Simulation summary

According to PBEsol+D3, triclinic C22H32Se4 in P-1, triclinic has a theoretical direct band gap of 1.490 eV. At the evGW0@PBEsol level, Pb2ZrTiO6 in P4/mmm shows a theoretical direct band gap of 2.801 eV and a median optical excitation energy of 7.006 eV. According to HSE06, orthorhombic O5Sc2Sr2 in Pbam, orthorhombic (at a pressure of 6 GPa) has a theoretical direct band gap of 4.444 eV. According to HSE06, monoclinic Cu2InTe4Y in P2/m, monoclinic has a theoretical direct band gap of 0.573 eV and a median optical excitation energy of 3.619 eV. According to LDA, triclinic C14N2H6SeS in P1, triclinic (at a pressure of 3 GPa) has a theoretical direct band gap of 1.627 eV. At the GFN1-xTB (tight binding) level, rhombohedral germanium carbide in R3m, rhombohedral shows a theoretical direct band gap of 3.019 eV. At the HSE06 level, trigonal NaP2Pb2Rb in P3m1, trigonal shows a theoretical direct band gap of 0.929 eV. At the PBEsol level, rhombohedral InO4ScZn in R3m, rhombohedral (+1% biaxial strain parallel to (0001)) shows a theoretical direct band gap of 1.840 eV. At the r2SCAN level, PbCdSnSe3 in P3m1 shows a theoretical direct band gap of 0.543 eV. At the HSE06 level, orthorhombic InKSe in Cmcm, orthorhombic shows a theoretical direct band gap of 0.719 eV. According to HSE06, Mg2Cd5STe6 in Cm (-2% uniaxial strain along [010]) has a theoretical direct band gap of 1.706 eV. At the HSE06 level, orthorhombic Cs4Mg2SiSn in Amm2, orthorhombic shows a theoretical direct band gap of 0.670 eV. At the HSE12s level, tetragonal Ba6GeO2Si in I-42m, tetragonal (-1.5% axial strain in the [110] direction) shows a theoretical direct band gap of 0.194 eV. At the HSE06 level, Zn2Pb2SSe2Te in Amm2 shows a theoretical direct band gap of 1.686 eV and a median optical excitation energy of 4.657 eV. According to r2SCANh, C8H26Al2N4 in P-1 (+1% biaxial strain in the (001) plane) has a theoretical direct band gap of 4.973 eV. According to r2SCAN+rVV10, monoclinic C8H18N2Te4 in C2/m, monoclinic has a theoretical direct band gap of 1.216 eV. According to HSE06+D3, dehydroxylated pyrophyllite (Al2O11Si4) has a theoretical direct band gap of 6.150 eV and a mh* (harmonic average over directions) of 3.997 m_e. According to optPBE-vdW, trigonal As2BaHfO8 in P-3m1, trigonal (in the unit cell of BaHfV2O8) has a theoretical direct band gap of 3.311 eV. According to DD-r2SCANH, orthorhombic silver antimony sulfide in Pnma, orthorhombic has a theoretical direct band gap of 1.937 eV. Experimentally, AgSbS2 (miargyrite, monoclinic, Cc) has a band gap of 1.72 eV (powder, diffuse reflectance spectroscopy). According to HSE06, orthorhombic HgLi2S2Se2Si in Fmm2, orthorhombic has a theoretical direct band gap of 2.552 eV. According to PBE0, trigonal AgCsF6Ge in P312, trigonal has a theoretical direct band gap of 5.861 eV. At the PBE0-1/3 level, monoclinic Al2N2OSZn2 in Pm, monoclinic (in the unit cell of Zn2Ga2N2SO) shows a theoretical direct band gap of 3.370 eV. At the HSE06 level, MgCdZn4Te6 in P3m1 shows a theoretical direct band gap of 1.853 eV and a mh* (harmonic average over directions) of 0.348 m_e. According to mTASK, KNbO3 in Amm2 has a theoretical direct band gap of 4.189 eV. According to evGW0@r2SCAN, monoclinic ordered GeSe0.25Te0.75 in Cm, monoclinic has a theoretical direct band gap of 0.807 eV. According to DD-r2SCANH, C22H24Se4 in P-1 (on the lattice of C22H24S4) has a theoretical direct band gap of 3.166 eV. According to HSE06+D3, C30H18 in P21/c (at 4 GPa) has a theoretical direct band gap of 2.995 eV and a mh* (harmonic average over directions) of 0.865 m_e. At the evGW0@PBEsol level, orthorhombic Ge2O8SiSn in Pmmm, orthorhombic (+1% axial strain in the [001] direction) shows a theoretical direct band gap of 4.004 eV. At the r2SCAN level, Cs4CdZnSi2 in C2/m shows a theoretical direct band gap of 0.594 eV. At the HSE06 level, trigonal ordered Zn0.2Hg0.8S in P3m1, trigonal shows a theoretical direct band gap of 0.667 eV. At the PBEsol level, rhombohedral Pb2STe3Zn2 in R3m, rhombohedral shows a theoretical direct band gap of 0.765 eV. At the HSE06 level, rhombohedral Al5As4In2Sb3 in R3m, rhombohedral (+1.5% strain along [0001], no Poisson relaxation) shows a theoretical direct band gap of 0.229 eV.